Measurements on AlSb (F-43m) find a volume of 28.86 Å³/atom (diffraction). Within DFT (r2SCAN), wurtzite AlSb (P63mc) is found to have a volume of 30 Å³ per atom.
In the lab, WC (P-6m2) shows a volume of 10.38 Å³/atom (300 K, diffraction). Within DFT-PBE, WC (P63mc) is found to have a volume of 13 Å³ per atom.
Cr2AlAs (P21) (+3% biaxial strain in the (100) plane) was studied in DFT-PBEsol, where its volume equals 14 Å³ per atom.
In the lab, FeS2 (Pnnm) shows a volume of 13.61 Å³/atom (diffraction). Within DFT (r2SCAN), marcasite FeS2 (Pnnm) is found to have a volume of 13 Å³ per atom.
Experiment gives unstrained Sc2O3 (Ia-3) a volume of 11.80 Å³/atom (diffraction). Sc2O3 (R-3c) (-1% uniaxial strain along [1-100]) was studied in rigid-ion Morse (force field), where its volume equals 12 Å³ per atom.
Within DFT (r2SCAN), ordered In0.75Al0.25P0.25As0.75 (P3m1) is found to have a volume of 26 Å³ per atom.
Within PET-OMAD-S (machine-learned potential), Pd6GeSi2 (P-6) is found to have a volume of 14 Å³ per atom.
AuAg2Bi2 (Cmce) (at 2 GPa) was studied in DFT-PBEsol, where its volume equals 22 Å³ per atom.